Calculated properties

TaSi3C4 (P3m1, #156) (+1.5% uniaxial strain along [11-20]) was studied in DFT-PBE, where its cell volume per atom equals 11.5 Å3/atom. Zr4CAs4 (I4/mmm, #139) (at 3 GPa) was studied in MACE-MPA-0+D3(BJ) (machine-learned potential), where its cell volume per atom equals 24.5 Å3/atom. Measurements on unstrained LaAlO3 (Pm-3m) find a volume of 11.11 Å³/atom (diffraction). cubic perovskite lanthanum aluminate (-1.6% uniaxial strain along [111]) was studied in SCAN, where its cell volume per atom equals 10.8 Å3/atom. Within MACE-MPA-0 (machine-learned potential), Sn6Cu5Pt (C2/m, #12) (+1% biaxial strain in the (001) plane) is found to have a cell volume per atom of 19.9 Å3/atom.